Calculated properties

rhombohedral InAg₆ (213̄1) (R3̄); r2SCAN; surface energy: 0.8 J/m2
orthorhombic IrFe₂ (Cmcm); r2SCAN; volume: 13 Å³/atom
orthorhombic Hf₅ScSi₄ (120) (Amm2); r2SCAN; surface energy: 2.1 J/m2
orthorhombic Ni₅BaGe₃ (Cmcm); r2SCAN; formation energy: -0.4 eV/atom
NaCaNdF6 (P3); r2SCAN; density: 4.62 g/cm³; energy above competing phases: -4 meV/atom
monoclinic WBi₂O₆ (201̄) (C2/m); r2SCAN; ionization potential: 6.8 eV
tetragonal Cu₆KP₂ (P4/mmm); r2SCAN; root-mean-square Fermi velocity: 6.22 10⁵ m/s; plasma frequency along a: 5.58 eV; plasma frequency along b: 5.58 eV; plasma frequency along c: 1.27 eV
rhombohedral Co₃Fe₄ (112̄0) (R3̄m); r2SCAN; work function: 4.9 eV
orthorhombic SnRh₅ (Cmmm); the bands' velocities (r2SCAN, with PBEsol's spin-orbit correction); plasma energy in r2SCAN, with any correction for spin-orbit coupling: 4.19 eV
cubic HfSb (100) (P2₁3); r2SCAN; surface energy: 1.1 J/m2
orthorhombic K₄GeSe₄ (Pnma); a learned potential, harmonic, on a structure that the potential relaxed and DFT didn't; lowest optical phonon at Γ (negative if imaginary) by a learned potential: 31 cm⁻¹; highest phonon at Γ without the LO shift by a learned potential: 305 cm⁻¹; lowest phonon among the waves that double the cell (negative if imaginary) by a learned potential: 20 cm⁻¹; most imaginary phonon (negative, or 0 if there is none) by a learned potential: 0 cm⁻¹; top of the phonon spectrum by a learned potential: 307 cm⁻¹; mean phonon frequency by a learned potential: 125 cm⁻¹
AlTi3N2 (P63/mmc), (10-12) surface; r2SCAN; work function: 3.5 eV
orthorhombic AlZnAg₂ (Pmm2); r2SCAN; spin polarisation of the current, negative for the minority spin: 0.00 %; lowest plasma frequency of any direction: 7.19 eV; highest plasma frequency of any direction: 8.40 eV; resistivity times mean free path: 10.1 10⁻¹⁶ Ω m²; resistivity times mean free path, along the best axis: 8.8 10⁻¹⁶ Ω m²; resistivity times mean free path, along the worst axis: 11.5 10⁻¹⁶ Ω m²
monoclinic MgCu₂SiTeS₃ (Cm); TASK; theoretical excess of the least direct gap over the band gap in TASK: 0.04 eV
monoclinic Nb₅TiC₅ (Cm), spin-orbit: if heavy; r2SCAN with the coupling to phonons; Sommerfeld coefficient γ in r2SCAN, with any correction for spin-orbit coupling: 11.41 mJ/(mol K²)
trigonal Ba₂TeCl₂ (P3̄m1); r2SCAN+rVV10; bulk modulus: 33 GPa
cubic ZnMo₆Si (Pm3̄); r2SCAN; magnetic moment: 0.0 μB/atom
YRhGa3Ge (I4mm), (118) surface; r2SCAN; surface energy: 1.1 J/m2
CaGeO3 (I41/a); r2SCAN; magnetic moment: 0.0 μB/atom
smithsonite (ZnCO3) (R-3c); optB86b-vdW; volume: 9 Å³/atom [lab value: volume 9.39 Å³/atom (diffraction)]
tetragonal In₅IrSr (P4/mmm); r2SCAN; mean ε2 of the transitions between bands from 800 to 2500 nm: 34.2; mean absorption of a small sphere in water from 700 to 1350 nm: 4.0 μm² per μm³; mean absorption of a small sphere in water from 400 to 700 nm: 17.1 μm² per μm³
trigonal ordered Cd₀.₂₅Zn₀.₇₅O (P3m1); r2SCANh; volume: 13 Å³/atom
β-TaON (P2₁/c); HSE06+D3; theoretical least direct gap: 3.37 eV; density: 11.23 g/cm³; energy above competing phases: -90 meV/atom [lab value: smallest direct gap 2.67 eV (powder, optical)]
monoclinic Cu₂Sr₄O₇ (P2₁/c); derived from AMSET without the carriers' screening of phonons (r2SCAN's bands fitted to HSE06's, with spin-orbit coupling), and from the phonons' Boltzmann equation (r2SCAN+U); peak figure of merit with electrons at 300 K for the calculated lattice: 0.019
Sc2GeAs (Cmcm); G0W0 from r2SCAN; lifetime of electrons at 2 eV by G0W0: 8.0 fs; inelastic mean free path of electrons at 2 eV by G0W0: 2.3 nm; inelastic mean free path of electrons at 5 eV by G0W0: 0.7 nm; lifetime of holes at 2 eV by G0W0: 10.5 fs; inelastic mean free path of holes at 2 eV by G0W0: 3.4 nm
tetragonal Co₂FeMn (P4/mmm); r2SCAN; density: 8.28 g/cm³; energy above competing phases: 15 meV/atom; cohesive energy: 4.53 eV/atom; states at Fermi level: 0.31 per eV per atom
cubic Mn₂GeO₄ (Fd3̄m), temperature: 300; Boltzmann equation in r2SCAN+U; mean width of the phonons, as a share of their frequency, at 300 K by the Boltzmann equation in r2SCAN+U: 2.12 %; share of the lattice thermal conductivity that is tunnelling between modes at 300 K by the Boltzmann equation in r2SCAN+U: 4.48 %
tetragonal BeCu₂GeS₄ (I4̄2m); HISS; theoretical band gap by HISS: 2.00 eV; theoretical excess of the least direct gap over the band gap by HISS: 0.12 eV
Ag3Au2Sn (R32); r2SCAN, intrinsic part, bands filled at 300 K; spin Hall conductivity in r2SCAN: 192 ħ/e S/cm
tetragonal Ni₂USi₂ (103) (I4/mmm); r2SCAN; work function: 3.9 eV
orthorhombic Sn₇Ti₃O₂₀ (Cmmm); HSE06; lattice thermal conductivity in its best direction at 300 K by the Boltzmann equation in HSE06: 18.36 W/(m K)
monoclinic Sm₂Ge₂O₇ (110) (C2/m); r2SCAN (remark: 4f levels left out); ionization potential: 6.5 eV